Calculations on BiSr2SbO6 (R-3) with r2SCAN yield a cell volume per atom of 15 A^3/atom.
With HSE06, we obtain for CsSbBr6 (R-3) a calculated band-gap energy of 2.1 eV.
Calculations on Pt3Se4Te2 (P3m1) with r2SCAN+D3(BJ) yield a lowest optical phonon frequency at Γ (imaginary shown as negative) of 30.42 1/cm.
Calculations on Zn3MgSe4 (Pm) with r2SCAN yield an electron effective mass of 0.15 m_0.
With r2SCAN, we obtain for Cd2Hg2CaS5 (Imm2) a cell volume per atom of 27 A^3/atom.
Calculations on YSH (P63/mmc) (-1% biaxial strain in the (11-20) plane) with HSE06 yield a unit cell dimension a of 3.728 angstrom, a unit cell dimension c of 7.316 angstrom, a ρ of 4.566 g cm⁻³, a mean NN distance of 2.371 angstrom, a minimum first-shell distance around Y of 2.149 angstrom and a longest Y–neighbour distance in the first coordination sphere of 2.167 angstrom.
With PBEsol, we obtain for CoZnTi4N2 (Amm2) (+2.4% biaxial strain in the (010) plane, other dimensions held) a lowest optical phonon frequency at Γ (imaginary shown as negative) of -39.19 1/cm.
Calculations on AlZnPS (R3m) (+2% biaxial strain in the (10-10) plane) with r2SCAN yield an energy difference ΔE with respect to the unstrained lattice of 7.759 meV per atom and a mean biaxial stress (tension positive) of 3.124 GPa.
With HSE06, we obtain for CrGe2 (P6222) (remark: without LO-TO splitting) an ω_max(Γ) of 314 1/cm.
Calculations on Ru5Ge2Si3 (P4/mmm) with HSE06 yield a calculated band-gap energy of 0.0 eV.
Calculations on Hf2GeN (P63/mmc) (-2.4% biaxial strain in the (0001) plane) with HSE06 yield a density of states within about 0.2 eV of the Fermi energy of 0.288 states/eV per atom, an energy difference ΔE with respect to the unstrained lattice of 12.69 meV per atom and a mean biaxial stress (tension positive) of -5.723 GPa.
Calculations on TiNb2CN2 (I4/mmm) with PBEsol yield a K0 of 295 GPa.
With r2SCAN, we obtain for Ca3BAsO3 (P63/mmc) an electron effective mass of 0.29 m_0.
Calculations on TiZr2TaN4 (Cmmm) with PBEsol+DMFT yield a calculated band-gap energy of 0.0 eV.
Calculations on InNaRb2Cl4 (P2/m) with PET-OMat-S (machine-learned potential) yield a formation energy of -1.7 eV/atom.
Calculations on PdPtF6 (R-3) with HSE06 (remark: doubtful: it relaxed to a cell whose proportions differ from the given one's by over 8%) yield a lowest optical phonon frequency at Γ (imaginary shown as negative) of -1646 1/cm.
Calculations on K2Fr2OI2 (I4/mmm) with r2SCAN+D3(BJ)-ATM yield a hole effective mass mh* harmonically averaged over directions of 2.242 m_0.
With PET-MAD-S 1.6 (machine-learned potential), we obtain for TiCs2Se3 (Cmcm) (remark: without LO-TO splitting) an ω_max(Γ) of 349 1/cm.
With r2SCAN, we obtain for AuRbCsF6 (Cm) (+3% biaxial strain in the (010) plane) a unit cell dimension a of 11.27 angstrom, a lattice constant b of 5.920 angstrom, a ρ of 5.201 g cm⁻³, a mean NN distance of 2.227 angstrom and an out-of-plane strain ε⊥ for the (010) orientation of -1.874 %.
Calculations on TlCu2Mg3 (P4/mmm) with TM (remark: doubtful: the cell isn't fully relaxed) yield a cell volume per atom of 18 A^3/atom.
Calculations on GaSb3STe5 (R3m) (at 4 GPa) with r2SCAN+rVV10 yield a volumetric strain of -8.486 %.
Calculations on Al2PtNi (P4/mmm) (on the lattice of RuPtAl2) with optPBE-vdW yield a density of states within about 0.2 eV of the Fermi energy of 0.405 states/eV per atom, a mean Fermi velocity ⟨vF⟩ of 7.092 10⁵ m/s and a maximum spin magnetic moment on a single atom of 0.000 μ_B.
With HSEsol, we obtain for Hg2ZnAu6Pt3 (Cmm2) (-2% biaxial strain in the (100) plane) a calculated band-gap energy of 0.0 eV.
With GFN1-xTB (tight binding), we obtain for 2H-NbSe2 (+3% biaxial strain in the (0001) plane) a cell volume per atom of 19 A^3/atom. Experiment gives unstrained NbSe2 (P63/mmc) a volume of 21.44 Å³/atom (diffraction).